Simulation summary

crystal	space group	system	theory	remark	result	lab value
Rh-Ni compound Rh₃Ni₅	I4̄m2	-	r²SCAN	doubtful; without LO-TO splitting	maximum zone-center phonon frequency (no LO-TO splitting) 258 cm^-1	-
AlGaNi₂CoFeTi₂	Pmm2	-	r²SCAN	-	net magnetization 0.37 Bohr magnetons per atom	-
C₁₂H₄I₄O₂S₄	P1̄	at 4.5 GPa	r2SCAN+D3(BJ)	-	d_max from H to its first coordination shell 1.076 angstrom; (V − V0)/V0 -16.31 %	-
CoSnO₃ (cobalt tin oxide)	R3̄	-2% strain applied along the [0001] axis	GGA-PBEsol	-	electronic density of states near the Fermi level (within about 0.2 eV) 0.707 states/eV per atom; DOS spin polarization near EF -99.24 %; maximum atom-resolved spin moment 2.569 μB; elastic strain energy 1.683 meV per atom; axial stress under uniaxial loading (tensile positive) -2.612 GPa	-
Pb₂FeTaO₆ (lead iron tantalum oxide)	Pmm2	ε = +2% along [001], all other strain components zero	PBEsol+DMFT	not the ground state	maximum dynamically screened moment of a d shell in the paramagnetic state 4.684 μB; maximum equal-time d-shell moment 4.713 μB	-
Mn₆Si (manganese silicide)	R3̄m	-	LDA	-	formation energy from the elements -0.16 eV/atom	-
LaBaNO	R3m	-2.4% isotropic strain within the (0001) plane	r²SCAN	-	atomic volume 19.3 Å³/atom	-
monoclinic NbInO₄	-	ε = +1.5% along [010], all other strain components zero	r²SCAN	-	median of the energy distribution of optical transitions 7.364 eV; elastic strain energy 1.849 meV per atom; axial stress under uniaxial loading (tensile positive) 3.646 GPa	-
AlIn₅P₄As₂	P3m1	-	SevenNet-l3i5 (machine-learned potential)	-	formation energy from the elements -0.27 eV/atom	-
β-GaCuO₂	-	-0.8% isotropic strain within the (010) plane	HSE	-	d_max from Cu to its first coordination shell 2.314 angstrom; out-of-plane strain normal to (010) 1.081 %	-
CoNiGe2Si2	R3m	at 2.5 GPa	r²SCAN	-	a 3.845 angstrom; c lattice constant 19.02 angstrom; D_calc 6.528 g/cc; average nearest-neighbor distance 2.304 angstrom; minimum first-shell distance around Si 2.241 angstrom; d_max from Si to its first coordination shell 2.362 angstrom	-
BaSrZr₂O₆ (barium strontium zirconium oxide)	Imm2	+1% strain applied along the [100] axis	rigid-ion Morse (force field)	-	atomic volume 14.6 Å³/atom	-
Ru-Ni-Al compound RuNi₂Al₃	P4/mmm	-	GGA-PBEsol	-	D_calc 6.744 g/cc; average nearest-neighbor distance 2.509 angstrom; a 2.965 angstrom; c lattice constant 8.386 angstrom; average Ni-site bond length (14 nearest neighbors) 2.678 angstrom	-
L12 CrPt3	Pm-3m	-	GGA-PBEsol	-	atomic volume 14.4 Å³/atom	volume = 14.52 Å³/atom (diffraction)
FeCu₃Se₂S₂	Cmm2	-	GGA-PBEsol	-	electronic density of states near the Fermi level (within about 0.2 eV) 0.355 states/eV per atom; DOS spin polarization near EF 95.71 %; maximum atom-resolved spin moment 2.486 μB	-
AsTe₂	C2/m	-	M06-SX	-	calculated bandgap energy 0.61 eV	-
BeCd5O6	P3m1	-	HSE	-	calculated smallest valence-to-conduction band gap at the same k-point 1.325 eV; directional harmonic mean hole mass ⟨1/mh*⟩⁻¹ 0.676 m_0	-
C4H11NO2S	Pmn21	-	r2SCAN+D3(BJ)-ATM	-	me* 0.99 m_0	-
V2MoO8	Cmm2	-	PET-OMAD-S (machine-learned potential)	-	atomic volume 13.0 Å³/atom	volume = 13.18 Å³/atom (diffraction)
CaAu₅Si₂ (calcium gold silicide)	Immm	ε = +1% along [010], all other strain components zero	HSE12s+SOC	-	electronic density of states near the Fermi level (within about 0.2 eV) 0.266 states/eV per atom	-
BaVS₃ (barium vanadium sulfide)	Pm3̄m	at 6 GPa	mBEEF	doubtful	maximum atom-resolved spin moment 1.204 μB	-
Cs₂LiRhF₆ (cesium lithium rhodium fluoride)	P3̄m1	-	GGA-PBEsol	-	calculated bandgap energy 2.21 eV	-
BrI	Cmcm	input geometry: Cmc2_1, No. 36	r2SCAN+D3(BJ)	-	formation energy from the elements -0.34 eV/atom	BrI (Cmc21): formation enthalpy = -10.5 kJ/mol, or -0.0544 eV/atom (298 K)
ScInN2	P3m1	-	HSE	-	calculated smallest valence-to-conduction band gap at the same k-point 1.786 eV	-